MACE-MPA-0 (machine-learned potential) predicts that dolomite-type MgCdC₂O₆ (R3̄, No. 148) (uniaxial [112̄0] strain of -3%) has a volume per atom of 10.6 Å^3/atom. In the lab, unstrained MgCdC2O6 (R-3) shows a volume of 10.30 Å³/atom (diffraction).
r²SCAN+rVV10 predicts that Mo₂TiSe₃Te₃ (P3m1, No. 156) (using the Zr₂TiSe₃Te₃ cell parameters) has a density of electronic states g(E) within roughly 0.2 eV on either side of the Fermi level of 0.606 states/eV per atom.
LDA predicts that face-centered cubic Ir has a density of electronic states g(E) within roughly 0.2 eV on either side of the Fermi level of 0.895 states/eV per atom and a mean Fermi velocity ⟨vF⟩ of 8.078 10⁵ m/s.
TPSS predicts that Ta₃CoPd₂Ge₃ (Amm2, No. 38) has a theoretical electronic band gap of 0.00 eV.